Ge₄Lu₄Ni₂Pb (space group C2/m) by DFT-r2SCAN => ρ 10.39 g/cc, E_hull (compound itself excluded from the hull) 43 meV/atom, cohesive energy per atom 4.82 eV atom⁻¹, N(E_F) 0.37 per eV per atom
spinel CdGa2O4 (space group Fd-3m) by DFT-r2SCAN => ρ 6.54 g/cc, E_hull (compound itself excluded from the hull) -17 meV/atom, cohesive energy per atom 4.42 eV atom⁻¹ [observed: density = 6.62 g/cm³ (spinel, X-ray density)]
CdMg₃Te₄ (space group P4̄3m), without spin polarization by r²SCAN+rVV10 => average volume per atom 33.7 Å³/atom
Rb₂S₄Zn₃ (space group Ibam), neutral zinc vacancy defect by DFT-r2SCAN => change in net magnetic moment per vacancy 0.00 μB
Pd₄SbSn (space group Pnma) by DFT-r2SCAN => formation energy -0.47 eV atom⁻¹
Ca4Ta6O19 (space group I23), interstitial N by r²SCAN, against HSE06's band edges => donor depth below E_c 0.97 eV, defect acceptor level above the valence band edge 3.47 eV, depth ΔE of the deepest defect level from the closer of E_c and E_v 1.90 eV
CsBa3Ga5Se10Cl2 (space group P1), (100) surface by r²SCAN+rVV10 => surface formation energy 0.45 J/m2
orthorhombic GeS (space group Pnma) by QSGW with the vertex => quasiparticle band gap from QSGW including vertex corrections 1.92 eV, minimum vertical gap E_g,dir at the vertex-corrected QSGW level 1.96 eV [observed: band gap = 1.65 eV, smallest direct gap = 1.6 eV (single crystal, room-temperature absorption)]
CrFO₄Y (space group P2₁/c) by DFT-r2SCAN => B_0 91 GPa
wurtzite-derived MoN₄Zn₃ by TASK => calculated E_g^dir − E_g (TASK) 0.31 eV
Co₂O₇P₂ (space group P2₁/c) by r²SCAN+U => B_0 120 GPa
CaIn₂O₄ (space group Fd3̄m) by r²SCAN+rVV10 => modulus of rigidity 40 GPa, E 109 GPa
F₂Gd₂OSe (space group P6₃/m) by DFT-r2SCAN => calculated energy band gap 2.75 eV
Al₃CuSc₃Si₂ (space group P6̄2m) by DFT-r2SCAN => average energy of a set of vacancies 1.30 eV
CoGaHf (space group P6̄2m) by DFT-r2SCAN => rms Fermi velocity 2.59 10⁵ m/s, a-axis plasma frequency 2.20 eV, plasma frequency along the b axis 2.20 eV, plasma frequency along the c axis 3.26 eV
CdHg₂MgSe₄(001) surface (space group I4̄2m) by r²SCAN+rVV10 => ionization potential (IP) 5.92 eV